Simulation summary

HSE06 with spin-orbit coupling run on monoclinic CsTl2BS3 [P2_1/m] finished: calculated band gap = 2.29 eV
r2SCAN+rVV10 run on orthorhombic calcium tin oxide (CaSn2O3) [Pnma] finished: ρ_calc = 5.02 g/cm³, ΔE vs. competing phases = 110 meV/atom, E_coh per atom = 4.96 eV per atom
DFT (r2SCAN) run on HfTaPd6 [P4/mmm], (111) surface finished: surface energy = 2.13 J/m2
hybrid DFT (HSE06) run on orthorhombic AgNbO3 (silver niobate) [Cmcm] finished: calculated minimum direct band gap = 2.36 eV; vs experimental value: AgNbO3 (Pbcm): optical gap = 2.8 eV (roughly, at an unstated temperature, by optical absorption, on a polycrystal)
the study of doping limits (r2SCAN, against HSE06's band edges) run on tetragonal ordered Ga0.75Al0.25P [I-42m] finished: EC − EF at the n-type doping limit = -0.32 eV, p-type pinning level E_pin − E_VBM = -0.39 eV, higher of the two doping limits, each measured into the gap from its band edge = -0.32 eV
HSE06+D3 run on monoclinic lithium tin selenide (Li2SnSe3) [Cc] finished: formation energy from the elements = -0.95 eV per atom
r2SCAN+rVV10 run on rhombohedral nickel scandium bromide (NiSc7Br12) [R-3] finished: elongation of the Wulff polyhedron = 1.8, Wulff shape flatness = 1, largest {hkl} Wulff area fraction = 65 %, weighted surface energy γ̄ (Wulff shape) = 0.33 J/m2, E_form (5 nm NP) = -1.626 eV per atom, Wadell sphericity of the Wulff polyhedron = 0.87
DFT (r2SCAN) run on Ba2SrIn2O6 [I4/mmm] finished: total magnetic moment per atom = 0.00 Bohr magnetons per atom
r2SCAN+rVV10 run on monoclinic manganese titanium selenide (MnTiSe4) [P2/m] finished: exfoliation energy (E_exf) = 20.7 meV Å⁻²
r2SCAN+rVV10 run on tetragonal Rh2Se9Cl6 [I4_1/a] finished: ρ_calc = 4.27 g/cm³, ΔE vs. competing phases = -8 meV/atom, E_coh per atom = 3.06 eV per atom
DFT (r2SCAN) run on Fe2Si [P-3m1], (11-20) surface, slab: large finished: nitrogen adsorption energy calculated with the r²SCAN functional = -0.49 eV, oxygen adsorption energy calculated with the r²SCAN functional = -0.46 eV, difference in adsorption energies (N minus O) at the r²SCAN level = -0.033 eV
hybrid DFT (HSE06) run on tetragonal lanthanum ruthenium antimonide (LaRuSb2) [P4/nmm] finished: calculated band gap = 0.00 eV
DFT (r2SCAN) run on hexagonal Hf-Pt-Sn compound Hf6PtSn2 [P-62m] finished: total magnetic moment per atom = 0.00 Bohr magnetons per atom
DFT (r2SCAN) run on monoclinic tungsten gallium aluminum germanide (W3GaAl3Ge2) [C2], (010)-oriented surface finished: surface energy = 1.97 J/m2
DFT (r2SCAN) run on Sc2CuGa8 [P4/mmm], interstitial S (remark: with one Ga atom pushed out of its site) finished: V(host + one S atom) − V(host) = 26.4 Å³
DFT (PBEsol) run on Ta2GaC MAX phase [P63/mmc] finished: total magnetic moment per atom = 0.00 Bohr magnetons per atom